DFT results

Compound	Symmetry	Case	Theory	Result	measured
LiNbO2	P63/mmc	Co substituting for Li, 1 in 8	r2SCAN	a-axis lattice constant 2.911 Å; c-axis lattice parameter 10.50 Å; mean dopant-site bond length (CN = 6) 2.166 Å; lattice volume change on a per-atom basis 1.166 %	-
HfZr2NbN4	P2/m	O incorporated on the N sublattice (next to 2 Hf, 1 Nb and 3 Zr), 1 in every 16 substituted	r2SCAN	a-axis lattice constant 5.539 Å; lattice constant b 3.207 Å; c-axis lattice parameter 5.561 Å; mean dopant-site bond length (CN = 6) 2.359 Å; lattice volume change on a per-atom basis 0.251 %	-
AgCuAl2Te4	I-42m	Zn incorporated on the Al sublattice, 1 in every 8 substituted	r2SCAN	a-axis lattice constant 6.080 Å; c-axis lattice parameter 12.50 Å; mean dopant-site bond length (CN = 4) 2.652 Å; lattice volume change on a per-atom basis -0.291 %	-
Y6FeTe2	P-62m	Cl substituting for Te, 1 in 6	r2SCAN	a-axis lattice constant 8.343 Å; c-axis lattice parameter 4.055 Å; mean dopant-site bond length (CN = 9) 3.349 Å; lattice volume change on a per-atom basis -0.113 %	-
Mg3YCu8	Cm	-	r2SCAN	a-axis lattice constant 8.618 Å; lattice constant b 4.968 Å; c-axis lattice parameter 8.730 Å	-
NiAs-type MgTe	-	Ta incorporated on the Mg sublattice, 1 in every 36 substituted	HSE06	a-axis lattice constant 4.202 Å; c-axis lattice parameter 6.809 Å; mean dopant-site bond length (CN = 6) 2.921 Å; lattice volume change on a per-atom basis -0.246 %	-
Co5Pt3Pd2	P4/mmm	-	PBEsol	a-axis lattice constant 2.646 Å; c-axis lattice parameter 18.35 Å	-
MgYAu2	P63/mmc	-	r2SCAN	a-axis lattice constant 4.636 Å; c-axis lattice parameter 9.041 Å	-
B-Nb2O5	C2/c	Ga incorporated on the Nb sublattice, 1 in every 8 substituted	HSE06	a-axis lattice constant 12.71 Å; lattice constant b 4.905 Å; c-axis lattice parameter 5.573 Å; mean dopant-site bond length (CN = 6) 1.979 Å; lattice volume change on a per-atom basis 0.206 %	-
Co11Pd3	P3m1	-	PBEsol	a-axis lattice constant 2.551 Å; c-axis lattice parameter 28.44 Å	-
Fe5CoNi4	-	(110) film, about 8 Å thick ({310} on the underlying tetragonal axes)	PBEsol	a-axis lattice constant 3.491 Å; lattice constant b 7.853 Å; nearest-neighbor distance averaged over all atoms 2.402 Å; vertical height h between the lowest and highest atoms 6.822 Å	-
ordered GaAs0.8Sb0.2	Cm	-	PBEsol	a-axis lattice constant 7.060 Å; lattice constant b 12.29 Å; c-axis lattice parameter 16.88 Å	-
monoclinic ZnWO4	-	Ga incorporated on the W sublattice, 1 in every 4 substituted	r2SCAN	a-axis lattice constant 4.604 Å; lattice constant b 5.721 Å; c-axis lattice parameter 4.976 Å; mean dopant-site bond length (CN = 6) 1.978 Å; lattice volume change on a per-atom basis -0.328 %	-
CaPt7Sb2P2	I4/mmm	-	r2SCAN	a-axis lattice constant 3.926 Å; c-axis lattice parameter 29.39 Å	-
LaY2In3	P4/mmm	-	r2SCAN	a-axis lattice constant 3.807 Å; c-axis lattice parameter 11.56 Å; crystallographic density D_x 6.554 g/cm³; nearest-neighbor distance averaged over all atoms 3.279 Å; shortest interatomic distance 3.245 Å	-
Ti3Pt2PdZn2Al	Amm2	-	r2SCAN	a-axis lattice constant 2.823 Å; lattice constant b 12.89 Å; c-axis lattice parameter 7.419 Å	-
CoO2	-	Pd incorporated on the Co sublattice in a sheet, 1 in every 12 substituted	r2SCAN	a-axis lattice constant 2.815 Å; vertical height h between the lowest and highest atoms 1.887 Å; mean dopant-site bond length (CN = 6) 1.975 Å; per-atom area change ΔA/A_0 2.822 %	-
Ru3IrNiAl5	P4mm	Cu incorporated on the Ni sublattice, 1 in every 4 substituted	r2SCAN	a-axis lattice constant 2.987 Å; c-axis lattice parameter 14.63 Å; mean dopant-site bond length (CN = 14) 2.731 Å; lattice volume change on a per-atom basis 0.424 %	-
ScNbP	Pnma	-	r2SCAN	a-axis lattice constant 6.920 Å; lattice constant b 3.581 Å; c-axis lattice parameter 8.281 Å; crystallographic density D_x 5.465 g/cm³; nearest-neighbor distance averaged over all atoms 2.608 Å; shortest interatomic distance 2.546 Å	-
AgCu3	P4/nmm	-	r2SCAN	a-axis lattice constant 2.757 Å; c-axis lattice parameter 13.65 Å; crystallographic density D_x 9.557 g/cm³; nearest-neighbor distance averaged over all atoms 2.537 Å; shortest interatomic distance 2.477 Å	-
La2Pd4Al3Si	P-4m2	In incorporated on the Pd sublattice (site 2 of 3), 1 in every 16 substituted	r2SCAN	a-axis lattice constant 4.383 Å; c-axis lattice parameter 10.20 Å; mean dopant-site bond length (CN = 4) 2.700 Å; lattice volume change on a per-atom basis 1.150 %	-
CrCoPt2	P4/mmm	-	r2SCAN	a-axis lattice constant 3.861 Å; c-axis lattice parameter 3.727 Å	a = 3.819, c = 3.746 Å (diffraction)
La3Au2Si4	C2/m	-	r2SCAN	a-axis lattice constant 11.43 Å; lattice constant b 4.266 Å; c-axis lattice parameter 8.525 Å; crystallographic density D_x 7.463 g/cm³; nearest-neighbor distance averaged over all atoms 2.703 Å; lattice angle β of the conventional cell 98.90 degrees	-
SrSn2Se3	P-3m1	-	r2SCAN	a-axis lattice constant 4.336 Å; c-axis lattice parameter 10.63 Å	-